formula  symmetry  system  observed  functional  remark  result
MgVO₃  Cmcm, No. 63  Ru(V) defect, 1 of 6 replaced  -  AK13  -  net spin moment of the cell 7 μB; largest spin moment on one atom 1.394 μB
AgCu2PS4  Pmn21  Zr substituting for Ag, 1 in 4  -  DFT-PBEsol  doubtful: the moment doesn't fit the electron count, so bands are partly filled on this k-mesh  calculated widest gap near the Fermi level 0.572 eV; calculated gap between filled and empty levels 0.000 eV
Fe₄Pt₂Pd₃  C2/m, No. 12  (100) surface plane, d_slab = 8.0 Å  -  HLE17  -  net magnetic moment 1.57 μB/atom
CdSnO₃  Pnma, No. 62  -  band gap = 3.0 eV (powder)  DFT-HSE06  -  calculated smallest direct gap 2.610 eV